{"formula": "(110)-oriented tetragonal ZnCdPt2 surface", "sg": "P4/mmm, tetragonal", "case": "6.1 Å thin film", "xc": "PBEsol", "work function φ [eV]": 4.79}
{"formula": "orthorhombic Hf2N2S", "sg": "Immm, orthorhombic", "case": "neutral N self-interstitial, simulation box of 25 atoms", "xc": "PBEsol", "calculated widest DOS gap near the Fermi level EF [eV]": 1.546, "calculated energy gap between occupied and unoccupied states [eV]": 0.357}
{"formula": "Li2TaNbO6", "sg": "R3", "xc": "PBE", "calculated band-gap energy [eV]": 3.56}
{"formula": "PaSb2", "case": "(100) film, about 9 Å thick, with P for the outermost Sb", "xc": "r2SCAN", "IP [eV]": 4.44}
{"formula": "monoclinic MoNbTiSi6", "sg": "P2, monoclinic", "xc": "PBE", "density of states N(E) averaged over approximately EF ± 0.4 eV [states/eV per atom]": 0.329}
{"formula": "monoclinic Ag2As2S3Se3", "sg": "Cm, monoclinic", "xc": "r2SCAN", "density of states N(E) averaged over approximately EF ± 0.4 eV [states/eV per atom]": 0.263}
{"formula": "monoclinic Al4PAs3", "sg": "Cm, monoclinic", "case": "neutral vacancy on the As sublattice (site 4 of 4), simulation box of 32 atoms", "xc": "revPBE+D3(BJ)", "remark": "doubtful", "calculated widest DOS gap near the Fermi level EF [eV]": 0.634}
{"formula": "Mn2V2O7", "sg": "C2/m", "xc": "LDA", "incompressibility [GPa]": 142}
{"formula": "YInSi2O7", "sg": "C2", "xc": "optB88-vdW", "volume [Å³/atom]": 12.8}
{"formula": "cubic InN", "xc": "r2SCAN", "volume [Å³/atom]": 15.6, "measured": "InN (P63mc): volume 15.39 Å³/atom (diffraction)"}
{"formula": "orthorhombic W2S3Se", "sg": "Pmm2, orthorhombic", "case": "Bi-on-Se substitution, substitution level 1/4", "xc": "PBE+D3(BJ)", "remark": "doubtful: the moment doesn't fit the electron count, so bands are partly filled on this k-mesh", "total spin magnetic moment of the cell [Bohr magnetons]": 0.756, "max. atomic spin moment ms [Bohr magnetons]": 0.120}
{"formula": "orthorhombic Ru2PSb", "sg": "Pmn21, orthorhombic", "case": "neutral P self-interstitial, 32-atom supercell, referenced to the pure elements", "xc": "MACE-MPA-0 (machine-learned potential)", "defect formation enthalpy ΔHf [eV]": 1.51}
{"formula": "tetragonal Hf2MgN3I", "sg": "P4/mmm, tetragonal", "case": "Zn-on-Mg substitution, substitution level 1/4", "xc": "PBE", "remark": "doubtful", "density of states N(E) averaged over approximately EF ± 0.4 eV [states/eV per atom]": 0.216}
{"formula": "monoclinic Ga2In8PNAs8", "sg": "C2, monoclinic", "xc": "PBEsol", "mixing energy relative to In4GaPAs4 and In4GaNAs4 in the Imm2 structure [meV/atom]": -9.166}
{"formula": "(11-20)-oriented trigonal GeSi2 surface", "sg": "P3m1, trigonal", "case": "H-capped slab of thickness 7.8 Å", "xc": "LDA", "IP [eV]": 4.49}
{"formula": "KNaTa2O6", "sg": "R3", "xc": "r2SCAN", "mixing energy relative to NaTaO3 and KTaO3 in the R-3 structure [meV/atom]": 17.68}